LAK run on AlB3N2P2 in No. 160, at 6 GPa finished: me* = 0.43 m0
GW (G₀W₀@LDA) run on CuSbBr4 in No. 10 finished: calculated energy band gap = 1.39 eV
HSE06@PBE run on TaAlO4 in No. 12, +4.5% shear strain between [010] and [001] finished: calculated Eg (direct) = 6.244 eV
revPBE run on NbSe2, nanosheet, -1.2% uniaxial strain in its plane, at right angles to a shortest lattice vector finished: E_vac − EF = 5.43 eV
GGA-PBE run on AlTiIn4As5P in No. 8 finished: average of the 4 shortest interatomic distances from the Ti site = 2.533 Å
DFT-LDA run on SnGe2Si3N8 in No. 12 finished: hole effective mass (harmonic mean over directions) = 0.644 m0
PBE+D3(BJ) run on ZrW3S8 in Pmm2 finished: density ρ = 6.817 g/cm^3, average nearest-neighbor distance = 2.427 Å, unit-cell parameter a = 3.226 Å, b = 12.03 Å, lattice constant c = 5.643 Å, average of the 6 shortest interatomic distances from the Zr site = 2.515 Å
GGA-PBEsol run on double perovskite Ba2MgWO6 in Fm-3m, +1.6% biaxial strain in the (001) plane (remark: without LO-TO splitting) finished: highest phonon wavenumber at q = 0 (without LO–TO splitting) = 797 cm^-1; vs experiment: unstrained Ba2MgWO6 (Fm-3m): highest zone-centre phonon 812 cm⁻¹ (powder, Raman)